Formula; Symmetry; Case; Method; Remark; Result; expt.
Sc3TiSn2N2; P3m1; -; DFT (r2SCAN); -; density of states within about 0.2 eV of the Fermi level 0.387 states/eV per atom; -
ordered Na0.4K0.6Br; C2/m; -; DFT (PBEsol); -; "hole mass (harmonic mean over directions) 1.194 m_e; shear modulus (Hill average) 9.13 GPa; Young's modulus (Hill average) 23.24 GPa; Poisson's ratio (Hill average) 0.272; longitudinal speed of sound in a polycrystal 3.129 km/s"; -
NaAuPbSe2; P2/c; -; DFT (PBEsol); -; volume 26.7 Å³/atom; -
CaZnIn; I4/mmm; -; PET-OMat-S (machine-learned potential); -; bulk modulus 35 GPa; -
In; I4/mmm; -; DFT (LDA); -; volume 24.6 Å³/atom; volume 25.49 Å³/atom (diffraction)
YAl2GaN4; Pm; -; DFT (PBEsol); without LO-TO splitting; top optical phonon 732 cm-1; -
PtCu3Ag2; P-3m1; -; DFT (LDA); -; volume 13.5 Å³/atom; -
Hf2Rh6C; Fm-3m; -; MACE-MPA-0 (machine-learned potential); -; "longitudinal speed of sound in a polycrystal 5.486 km/s; transverse speed of sound in a polycrystal 2.914 km/s; elastic Debye temperature 398.4 K"; -
TiPtS4; P-3m1; -; rVV10; -; lowest optical phonon at the zone centre (negative if imaginary) 35.73 cm⁻¹; -
RhNi2Mg3; P4/mmm; -; DFT (PBEsol); -; lowest optical phonon at the zone centre (negative if imaginary) 119.3 cm⁻¹; -
GaAl3As3Sb; P3m1; -; B1WC; -; theoretical smallest direct gap 0.984 eV; -
GaHI; Immm; -; DFT (r2SCAN); -; theoretical smallest direct gap 2.584 eV; -
In2Ga3As2Sb3; R3m; -1% biaxial strain in the (10-10) plane; r²SCAN0; -; volume 27.8 Å³/atom; -
TiSn2S6; P-31m; -; rVV10; -; "elastic constant C44 9.45 GPa; Poisson's ratio (Hill average) 0.284"; -
Ba2LuSbO6; Fm-3m; -; MACE-MPA-0 (machine-learned potential); -; energy of formation -2.87 eV/atom; -
Sc3Al3PNO6; Cm; -; WC; doubtful: it includes the strain energy of another functional's geometry; energy of mixing from Sc3Al3N2O6 and Sc3Al3P2O6 in the C2/m structure 32.15 meV/atom; -